{"formula": "Ga2TeSe", "sg": "P-6m2, no. 187", "case": "+2.4% strain along the [11-20] axis, no transverse cell relaxation", "xc": "vdW-DF2", "energy relative to the unstrained cell [meV/atom]": 3.028, "uniaxial stress, positive in tension [GPa]": 1.327}
{"formula": "CsAgMgTe2", "sg": "I-4m2", "case": "+1.5% uniaxial strain along [100]", "xc": "DFT (PBEsol)", "volume [Å³ per atom]": 32}
{"formula": "ZrTi2Cu intermetallic", "sg": "P4/mmm, no. 123", "xc": "DFT (PBEsol)", "elastic Debye temperature [K]": 355.0}
{"formula": "CsGeSbI6", "sg": "P312", "case": "at 4 GPa", "xc": "MGGAC", "calculated smallest direct gap [eV]": 2.588}
{"formula": "TaRuIrCo intermetallic", "sg": "Pmmm, no. 47", "xc": "r2SCAN meta-GGA", "lattice constant a [Å]": 3.769, "lattice constant b [Å]": 3.802, "lattice constant c [Å]": 3.855, "density [g/cm³]": 16.03, "mean distance to the nearest neighbour [Å]": 2.677}
{"formula": "CdPb4S2Se3", "sg": "Imm2, no. 44", "xc": "HSE06 hybrid DFT", "calculated smallest direct gap [eV]": 1.297}
{"formula": "CuNO3 (cuprous nitrate)", "sg": "R-3c, no. 167", "xc": "r2SCAN meta-GGA", "remark": "without LO-TO splitting", "highest zone-center phonon [cm⁻¹]": 1276}
{"formula": "Sr2AlAsO6", "sg": "Fm-3m, no. 225", "xc": "r2SCAN meta-GGA", "volume [Å³ per atom]": 11}
{"formula": "TaCo2P2 (tantalum cobalt phosphide)", "sg": "P-3m1, no. 164", "xc": "r2SCAN meta-GGA", "density of states within about 0.2 eV of the Fermi level [states/eV per atom]": 0.506, "Drude plasma energy (mean over directions) [eV]": 4.276, "Drude plasma energy (in the basal plane) [eV]": 4.000, "Drude plasma energy (along c) [eV]": 4.779, "resistivity times mean free path, ρλ (mean over directions) [10⁻¹⁶ Ω m²]": 12.44, "resistivity times mean free path, ρλ (in the basal plane) [10⁻¹⁶ Ω m²]": 13.67}
{"formula": "YZnPO", "sg": "R-3m, no. 166", "case": "[1-100]–[11-20] shear strain: +6.75%", "xc": "HSE06 hybrid DFT", "calculated band gap [eV]": 1.5}
{"formula": "BaMg2AgZn intermetallic", "sg": "I4mm, no. 107", "xc": "PET-OMat-S (machine-learned potential)", "remark": "without LO-TO splitting", "highest zone-center phonon [cm⁻¹]": 207}
{"formula": "Ca2HgF6", "sg": "Immm", "xc": "PET-MAD-S 1.6 (machine-learned potential)", "remark": "without LO-TO splitting", "highest zone-center phonon [cm⁻¹]": 373}
{"formula": "Nb3Mo3RuIr", "sg": "Pmm2", "xc": "HSE06 hybrid DFT", "formation energy [eV per atom]": -0.2}
{"formula": "Mg6ZnGa intermetallic", "sg": "I4/mmm, no. 139", "xc": "OFR2", "formation energy [eV per atom]": 0.0}
{"formula": "BaMgB2O5", "sg": "C2, no. 5", "xc": "HSE12s", "calculated smallest direct gap [eV]": 6.797, "shear modulus (Hill average) [GPa]": 28.43, "Young's modulus (Hill average) [GPa]": 73.38, "Poisson's ratio (Hill average)": 0.291, "longitudinal speed of sound in a polycrystal [km/s]": 5.101, "transverse speed of sound in a polycrystal [km/s]": 2.771}
{"formula": "TaHfV2N4 (tantalum hafnium vanadium nitride)", "sg": "Pmm2, no. 25", "xc": "DFT (PBEsol)", "formation energy [eV per atom]": -1.3}
{"formula": "TaIr", "sg": "Pnma", "xc": "r2SCAN+SOC", "remark": "doubtful: it relaxed to a cell whose proportions differ from the given one's by over 8%", "volume [Å³ per atom]": 17, "experimental value": "TaIr (Pmma): volume = 15.47 Å³/atom (diffraction)"}
{"formula": "ErMnCo4 intermetallic", "sg": "F-43m, no. 216", "xc": "DFT (PBEsol)", "density [g/cm³]": 9.711, "mean distance to the nearest neighbour [Å]": 2.529, "lattice constant a [Å]": 6.791, "mean distance from the Er site to its 16 nearest neighbours [Å]": 2.848}
{"formula": "As3AlN3Sb", "sg": "Cm, no. 8", "xc": "r2SCAN-L", "volume [Å³ per atom]": 17}
{"formula": "LiRbHgTe", "sg": "F-43m", "xc": "SCAN", "hole mass (harmonic mean over directions) [m_e]": 0.609}
{"formula": "KCuO", "sg": "I4/mmm", "case": "+1.5% biaxial strain in the (001) plane", "xc": "SevenNet-l3i5 (machine-learned potential)", "remark": "without LO-TO splitting", "highest zone-center phonon [cm⁻¹]": 559}
{"formula": "Cu3NiAl8 intermetallic", "sg": "Pm-3m, no. 221", "xc": "DFT (PBEsol)", "formation energy [eV per atom]": -0.3}
{"formula": "In2Al3As5", "sg": "I-4m2", "xc": "r2SCAN meta-GGA", "remark": "without LO-TO splitting", "highest zone-center phonon [cm⁻¹]": 375}
{"formula": "Sr2MgAlIn2 intermetallic", "sg": "Cm, no. 8", "xc": "MACE-MPA-0 (machine-learned potential)", "volume [Å³ per atom]": 29}